{"compound": "low quartz (silica)", "method": "PBEsol", "theoretical E_g (direct) [eV]": 5.991, "expt.": "SiO2 (P42/mnm): optical gap 8.75 eV (single crystal, 290 K, optical absorption threshold)"}
{"compound": "CuInSSe", "space_group": "Pmm2, No. 25", "method": "PBE", "remark": "doubtful: the gap is so narrow that the bands may be crossed or inverted", "theoretical E_g (direct) [eV]": 0.037, "expt.": "CuInSSe (alloy, I-42d): band gap 1.2 eV"}
{"compound": "ordered Y3Sc0.5Al0.5N4", "space_group": "C2/m, No. 12", "method": "PBEsol", "remark": "doubtful: the gap is so narrow that the bands may be crossed or inverted", "theoretical E_g (direct) [eV]": 0.444}
{"compound": "Rb8SnGeS8", "space_group": "F-43m", "system": "+1.5% uniaxial strain along [001], other dimensions held", "method": "PBEsol", "theoretical E_g (direct) [eV]": 1.998}
{"compound": "HfZrO3Te", "system": "sheet, +2% uniaxial strain along a shortest lattice vector, other dimensions held", "method": "HSE06@PBE", "theoretical E_g (direct) [eV]": 1.556}
{"compound": "h-boron nitride", "space_group": "P6_3/mmc, No. 194", "system": "ε_biax = +1.5% in the (0001) plane", "method": "rev-vdW-DF2", "theoretical E_g (direct) [eV]": 3.405, "expt.": "BN (hexagonal layered, P63/mmc): smallest direct gap 6.36 eV (film, 300 K, photocurrent excitation spectroscopy)"}
{"compound": "Pb8Cd2S5Te5", "space_group": "Cm", "system": "-2% uniaxial strain along [100]", "method": "HSE06@PBE", "theoretical E_g (direct) [eV]": 1.353}
{"compound": "GeBi2Sb2Se7", "space_group": "P3m1, No. 156", "method": "MS2", "theoretical E_g (direct) [eV]": 0.241}
{"compound": "LaLiOS", "space_group": "P4/nmm, No. 129", "method": "LDA", "theoretical E_g (direct) [eV]": 3.014}
{"compound": "Ca2NI", "space_group": "R-3m", "system": "-2% uniaxial strain along [11-20]", "method": "HSE06@PBE", "theoretical E_g (direct) [eV]": 3.474}
{"compound": "ordered Ga0.5Al0.5Sb", "space_group": "R3m, No. 160", "system": "at a pressure of 0.5 GPa", "method": "GW (G0W0@PBE)", "theoretical E_g (direct) [eV]": 0.732}
{"compound": "BaSrTi2O6", "space_group": "P4mm", "system": "-1.2% uniaxial strain along [100]", "method": "r2SCAN+D3(BJ)", "theoretical E_g (direct) [eV]": 2.725, "expt.": "BaSrTi2O6 (alloy, Pm-3m): smallest direct gap 3.96 eV (film, optical transmittance)"}
{"compound": "ordered Ge0.625Si0.375", "space_group": "P3m1, No. 156", "method": "HSE06@PBE", "theoretical E_g (direct) [eV]": 0.951}
{"compound": "rhombohedral potassium niobate", "system": "[11-20] axis strained by -2.4%, remaining dimensions unchanged", "method": "GW (G0W0@PBE)", "theoretical E_g (direct) [eV]": 4.384}
{"compound": "K2TlGaBr6", "space_group": "Fm-3m, No. 225", "method": "HSE06@PBE", "theoretical E_g (direct) [eV]": 2.637}
{"compound": "InGaAlP3", "space_group": "P3m1, No. 156", "system": "+2.25% (11-20) biaxial strain, out-of-plane dimension fixed", "method": "HSE06@PBE", "theoretical E_g (direct) [eV]": 1.722}